Experiment gives Zn2SiO4 (R-3) a volume of 12.46 Å³/atom (diffraction). According to CAM-B3LYP, Zn₂SiO₄ (#65) has a volume of 9.7 Å³ per atom.
At the evGW@r2SCAN level, GeSi2 (P-3m1) (+0.5% biaxial strain in the (0001) plane) shows a calculated band gap of 1.09 eV.
According to TASK, Cs₂TeO₄ (#139) has a calculated smallest direct gap of 2.800 eV.
At the rVV10 level, Sb2SeS3 (Cm) shows an energy of formation of -0.29 eV per atom.
At the DFT (PBEsol) level, Na₂KCsS₂ (#99) shows a static permittivity of 10.2.
According to PET-OMat-S (machine-learned potential), Al₂CuBa (#166) has a lowest optical phonon at the zone centre (negative if imaginary) of 70.89 cm⁻¹.
Measurements on PbCl2 (Pnma) find a volume of 25.91 Å³/atom (diffraction). According to r2SCAN meta-GGA, cotunnite (PbCl₂) has a volume of 26.6 Å³ per atom.
According to HSE12, rhombohedral Bi (R-3m) (+1.6% biaxial strain in the (11-20) plane, other dimensions held) has a lowest optical phonon at the zone centre (negative if imaginary) of 96.82 cm⁻¹.
According to DFT (PBEsol), Pb3SnSeS3 (Cm) has a transverse speed of sound in a polycrystal of 1.997 km/s and an elastic Debye temperature of 224.1 K.
At the DD-RSH-CAM level, Rb2KCl3 (P-3m1) (on the lattice of Rb2KBr3) shows a calculated smallest direct gap of 8.482 eV.
According to DFT-LDA, GeSiO₄ (#65) (+3% shear strain between [001] and [100]) has a calculated band gap of 3.38 eV.
At the MS-B86bl level, CuAuSrGe₂ (#119) shows a volume of 20.1 Å³ per atom.
At the HSE06 hybrid DFT level, ZnNaAs (#187) shows a calculated band gap of 0.84 eV.
In the lab, InAgSe2 (I-42d) shows a volume of 27.00 Å³/atom (diffraction). At the r2SCAN meta-GGA level, InAgSe₂ (#160) shows a volume of 28.3 Å³ per atom.
At the DFT (PBEsol) level, SnCu₂La₂ (#65) shows a bulk modulus of 66 GPa.
At the PET-OMAD-S (machine-learned potential) level, Ga₂In₂N₃As (#25) (+3.6% biaxial strain in the (010) plane) shows a lowest optical phonon at the zone centre (negative if imaginary) of 60.79 cm⁻¹.
According to optB88-vdW, SnAsS₃ (#148) has an elastic constant C33 of 28.04 GPa, an elastic constant C44 of 11.81 GPa, a highest zone-centre vibration of the computed cell of 359.7 cm⁻¹ and a Poisson's ratio (Hill average) of 0.365.
At the PBE0-1/3+SOC level, Cd3Te2Cl2 (I213) (on the lattice of Hg3Te2Cl2) shows a calculated smallest direct gap of 3.505 eV.
At the HSE06 hybrid DFT level, Cr₃TiW₂ (#38) shows a calculated band gap of 0.00 eV.
According to HSE12s+SOC, RuPt2Al4 (R-3m) (-2% uniaxial strain along [0001]) has a calculated band gap of 0.00 eV.
According to optB88-vdW, Ru₂HfP₂ (#139) has a calculated band gap of 0.00 eV.
According to SevenNet-0 (machine-learned potential), Ta₂TiC₂ (#71) has a bulk modulus of 222 GPa.
According to DFT-LDA, RuBaTe (#187) has a density of states within about 0.2 eV of the Fermi level of 1.159 states/eV per atom.
According to r2SCAN meta-GGA, SiC (#136) (-1.6% biaxial strain in the (001) plane) has an energy relative to the unstrained cell of 8.681 meV/atom and a mean in-plane stress, positive in tension of -8.134 GPa.
At the DFT (PBEsol) level, Hg5Se4Te (R3m) shows a shear modulus (Hill average) of 13.87 GPa, a Young's modulus (Hill average) of 38.03 GPa, an elastic constant C11 of 72.43 GPa, an elastic constant C12 of 39.54 GPa, an elastic constant C13 of 34.63 GPa and an elastic constant C33 of 78.41 GPa.
According to r2SCAN+D3(BJ), Cs2NaInBr2Cl4 (I4/mmm) has a volume of 30.6 Å³ per atom.
According to DFT (PBEsol), Ru₂MnV (#123) has an elastic constant C12 of 124.4 GPa, an elastic constant C13 of 220.6 GPa, an elastic constant C33 of 346.8 GPa, an elastic constant C44 of 156.6 GPa, a largest spin moment on one atom of 3.055 μB and a Poisson's ratio (Hill average) of 0.306.
At the DFT (PBEsol) level, L10 IrTa shows an elastic Debye temperature of 330.2 K.
At the mBEEF level, AuLuO₂ (#194) shows a volume of 15.8 Å³ per atom.
At the MS0 level, AlZnIrTi (#216) (-2% uniaxial strain along [111]) shows an energy relative to the unstrained cell of 6.449 meV/atom and a uniaxial stress, positive in tension of -6.663 GPa.
According to DFT (PBEsol), GaAlCaTe₄ (#40) has a hole mass (harmonic mean over directions) of 0.426 m_e, a shear modulus (Hill average) of 17.07 GPa, a Young's modulus (Hill average) of 42.99 GPa, a highest zone-centre vibration of the computed cell of 325.1 cm⁻¹, an energy of mixing from CaAl2Te4 and CaGa2Te4 in the Cccm structure of 1.069 meV/atom and a Poisson's ratio (Hill average) of 0.259.
At the HISS level, Ca2Ta2O7 (C2/m) shows a calculated band gap of 7.13 eV.